First-principles data

Ga2PAs in Pmn2_1 / revPBE+D3(BJ) / hole conductivity effective mass (directional harmonic mean): 0.186 m₀
tausonite (SrTiO3), -1% equibiaxial strain in (001) / PBE (remark: without LO-TO splitting) / top zone-centre optical mode: 530 cm⁻¹; vs measured: unstrained SrTiO3 (cubic perovskite, Pm-3m): highest zone-centre phonon = 546.1 cm⁻¹ (single crystal, 300 K, FTIR reflectivity)
Au-Ag-In compound AuAg2In in Fm-3m, under 3 GPa / PBE / electronic density of states near the Fermi level (within about 0.2 eV): 0.271 states/eV per atom / avg. Fermi velocity vF: 13.18 10⁵ m/s
W-Co-Pt-Ni compound WCo3PtNi3 in P-4m2 / MACE-MPA-0 (machine-learned potential) / bulk elastic modulus: 218 GPa
WMo7Ir5Pt3 in Pm / MACE-MPA-0 (machine-learned potential) / ΔHf: -0.34 eV atom⁻¹
Dy-Y compound DyY in P-6m2, uniaxially strained by +1.6% along [0001] / PET-OMat-S (machine-learned potential) / E(ε) − E(0): 1.189 meV per atom / stress along the uniaxial loading direction (positive for tension): 0.755 GPa
Mg2TiSiO6 in R3 / PBEsol / hole conductivity effective mass (directional harmonic mean): 1.636 m₀ / GH: 102.0 GPa / polycrystalline Young's modulus (Hill): 258.6 GPa / C11: 372.8 GPa / C12: 153.1 GPa
Ge2InTaO6 in P4/mmm / vdW-DF-cx / atomic volume: 13.2 Å3/atom
hafnium zirconium nitride Hf3ZrN2 in Amm2, under 20 GPa / AM05 / electronic density of states near the Fermi level (within about 0.2 eV): 0.427 states/eV per atom
Cd5S2SeTe2 in I-4m2, uniaxially strained by +2.4% along [001] / AM05 / atomic volume: 29.6 Å3/atom
La3Ag3Si2Ge in P-6, -1% equibiaxial strain in (0001) / r2SCAN (remark: doubtful) / electronic density of states near the Fermi level (within about 0.2 eV): 0.133 states/eV per atom
Nb2TiN3 in I4/mmm, on the lattice of Hf2TiN3 / PBEsol / electronic density of states near the Fermi level (within about 0.2 eV): 0.503 states/eV per atom / Drude plasma energy ħω_p averaged over directions: 8.471 eV / intraband plasma frequency ωp (E ∥ ab): 9.068 eV / Drude plasma energy ħω_p along the c axis: 7.128 eV / orientation-averaged ρλ product: 5.416 10⁻¹⁶ Ω m² / basal-plane resistivity scaling figure of merit (ρ0λ): 4.820 10⁻¹⁶ Ω m²
defect pyrochlore AgTaO3 / PBE / atomic volume: 14.6 Å3/atom; vs measured: AgTaO3 (R3c): volume = 12.10 Å³/atom (diffraction)
BC2N in P222_1, under 6 GPa / HSE06@PBE / calculated minimum direct band gap: 3.382 eV
zinc oxide ZnO, under 2 GPa / PBEsol / atomic volume: 11.7 Å3/atom; vs measured: ZnO (P63mc) at ambient pressure: volume = 11.80 Å³/atom (diffraction)
TiSiO4 in F-43m / SevenNet-0 (machine-learned potential) (remark: without LO-TO splitting) / top zone-centre optical mode: 1060 cm⁻¹